monoclinic titanic chloride (TiCl4) (P2/c, no. 13) was studied in GW (G0W0@PBE), where its theoretical band gap equals 4.74 eV. orthorhombic AgCuO (Cmme, no. 67) (+3.6% uniaxial strain along [001], other dimensions held) was studied in DFT-HSE06 (remark: doubtful: the step to a band edge, which was taken from another method's bands, may not hold here), where its theoretical band gap equals 1.47 eV. cubic ordered Ba0.5Sr0.5ZrO3 (Fm-3m, no. 225) was studied in HSE06@PBE, where its theoretical band gap equals 5.15 eV. Within HSEsol, GeO2 (I41/amd) is found to have a theoretical band gap of 4.25 eV. Measurements on GeO2 (rutile, P42/mnm) find a band gap of 4.68 eV (10 K, optical absorption).